ordered Hf$_{0.5}$Ti$_{0.5}$GaAs (100) surface (C2), slab thickness = 6.7 Å by DFT-PBEsol → average nearest-neighbor distance 2.642 angstrom, slab thickness d between the centres of the outermost atoms 4.995 angstrom, shortest interatomic distance d$_{min}$ 2.576 angstrom
matlockite (PbFCl), point defect Va$_{F}$ (q = 0), supercell of 24 atoms by DFT-PBE → M$_{tot}$ per cell 0.999 μ_B, maximum spin magnetic moment on a single atom 0.104 μ_B
InTe (P6$_{3}$/mmc), 2D form, 3-layer slab by HSE06@PBE → theoretical E$_{g}$ 1.11 eV [measured: InTe (P63/mmc): band gap 1.8 eV (film, 2 layers, scanning tunnelling spectroscopy)]
AlPO$_{4}$ (I$\bar{4}$) by DFT-PBEsol → unit-cell parameter a 5.052 angstrom, c lattice constant 7.418 angstrom
HgCd$_{5}$S$_{6}$ (P3m1), point defect Sb$_{S}$ (site 1 of 6), sublattice concentration 1/18 by DFT-PBEsol → unit-cell parameter a 4.139 angstrom, c lattice constant 20.42 angstrom, average distance from the dopant site to its 4 nearest neighbors 2.729 angstrom, lattice volume change on a per-atom basis 1.746 %
γ-In$_{2}$Se$_{3}$ by DFT (LDA) → theoretical largest gap near E$_{F}$ 0.855 eV, theoretical gap between the highest occupied and lowest unoccupied levels 0.855 eV [measured: band gap 1.81 eV (γ)]
ordered W$_{0.5}$Mo$_{0.5}$Te$_{2}$ (Cm), 2D form, 3-layer slab by revTPSS (remark: doubtful) → valence band maximum below the vacuum level 4.73 eV
IrCu2Al3 (Cmmm), (010) surface, 12.5 Å film by DFT-PBEsol → E$_{vac}$ − E$_{F}$ 4.83 eV
Ta$_{5}$Sb$_{3}$As (Cm) by revPBE → theoretical E$_{g}$ 0.00 eV
MgSn2ZnO4 (P4/mmm) by DFT-PBE → N(E) within ~0.4 eV of E$_{F}$ 0.170 states/eV per atom
Cd$_{2}$BeSSe$_{2}$ (Imm2) by DFT-PBE → atomic volume 23.6 Å3/atom
CuCo (P4/mmm) by DFT-PBE → total magnetic moment per atom 0.87 Bohr magnetons per atom
rhombohedral graphite (C) (R-3m), neutral C vacancy, under -0.75% of biaxial strain in the (0001) plane, 32-atom cell by HSE03 → maximum spin magnetic moment on a single atom 0.002 μ_B
GaScMgO$_{4}$ (R3m), point defect Va$_{O}$ (q = 0) (next to 1 Mg and 3 Sc), supercell of 28 atoms by PBE0 → theoretical largest gap near E$_{F}$ 3.036 eV, theoretical gap between the highest occupied and lowest unoccupied levels 1.916 eV
TiSi$_{2}$ (010) surface (Immm), slab thickness = 8.5 Å by MACE-MPA-0 (machine-learned potential) → E$_{surf}$ 1.95 J m-2
ordered In$_{0.25}$Ga$_{0.75}$Se$_{0.5}$S$_{0.5}$ (P3m1) by PBEsol+D3(BJ) → conduction-band effective mass 0.13 m_0